With SevenNet-0 (machine-learned potential), we obtain for Si6Ge5C (Cm) a formation energy of 0.11 eV/atom. Calculations on SnGeSi<sub>6</sub>O<sub>16</sub> (C2) (-2% (010) biaxial strain) with PET-OMat-S (machine-learned potential) yield an energy relative to the unstrained cell of 1.650 meV/atom and a mean in-plane stress, positive in tension of -0.850 GPa. Calculations on NiCdGa4Bi4 (C222) with r2SCAN yield a density of states within about 0.2 eV of the Fermi level of 0.481 states/eV per atom. Calculations on a free-standing 2D crystal of ZrTiS<sub>2</sub>Se<sub>2</sub> (uniaxial strain of +0.5% parallel to the shortest primitive vector) with GFN1-xTB (tight binding) yield a computed band gap of 0.21 eV. Calculations on Re3SnS6Se2 (Pm) with LDA (remark: doubtful: it includes the strain energy of another functional's geometry) yield a formation energy of -0.35 eV/atom. Calculations on Au<sub>5</sub>CuSn<sub>6</sub> (P-3m1) with PBE+D3 yield a density of states within about 0.4 eV of the Fermi level of 0.335 states/eV per atom. With PBEsol, we obtain for ZrNb<sub>3</sub>O<sub>8</sub> (P2/m) a density of states within about 0.4 eV of the Fermi level of 0.468 states/eV per atom. With PBEsol, we obtain for Hf<sub>2</sub>ZrNbO<sub>8</sub> (Amm2) (-0.5% (010) biaxial strain) a lattice constant a of 3.538 Å, a lattice constant b of 7.141 Å, a lattice constant c of 10.15 Å, a density of 8.661 g/cm³, a mean distance to the nearest neighbour of 2.052 Å and a shortest distance from Nb to its first shell of neighbours of 2.016 Å. With PBE+U, we obtain for LiFeNO<sub>4</sub> (P2<sub>1</sub>2<sub>1</sub>2<sub>1</sub>) a formation energy of -1.22 eV/atom. With revPBE+D3(BJ), we obtain for wurtzite InSb (P63mc) (-0.5% biaxial strain in the (11-20) plane) a lowest optical phonon at the zone centre (negative if imaginary) of 19.66 cm⁻¹. Calculations on merenskyite (palladium ditelluride) (at 6 GPa) with LDA yield a density of states within about 0.2 eV of the Fermi level of 0.466 states/eV per atom and a mean Fermi velocity of 7.019 10⁵ m/s. Calculations on lithium manganese(III) oxide (P-1) (-4.5% (001) biaxial strain) with PBE+U yield a largest spin moment on one atom of 3.252 μB. Measurements on LiMnO2 (Pmmn) find an ordered moment of 3.69 μB (for Mn, at 11 K, by neutron diffraction, on a powder). With r2SCAN+D3(BJ), we obtain for BiSbTe<sub>3</sub> (P3m1) (+4.5% strain along the [11-20] axis, no transverse cell relaxation) an energy relative to the unstrained cell of 14.31 meV/atom and a uniaxial stress, positive in tension of 2.900 GPa. With r2SCAN, we obtain for LaScO3 (P3m1) a mean electron effective mass of 1.03 m_e. Calculations on barium hafnium sulfide (P3m1) with PBEsol (remark: without LO-TO splitting) yield a highest zone-center phonon frequency of 367 cm-1. Calculations on VNbC<sub>2</sub> (P-6m2) (at 5 GPa) with r2SCAN (remark: doubtful: the cells may be in different spin or electronic states, so their differences needn't come from the stated change) yield a density of states within about 0.2 eV of the Fermi level of 0.539 states/eV per atom, a mean Fermi velocity of 3.384 10⁵ m/s, a spin polarisation near the Fermi level of 17.05 % and a largest spin moment on one atom of 0.774 μB.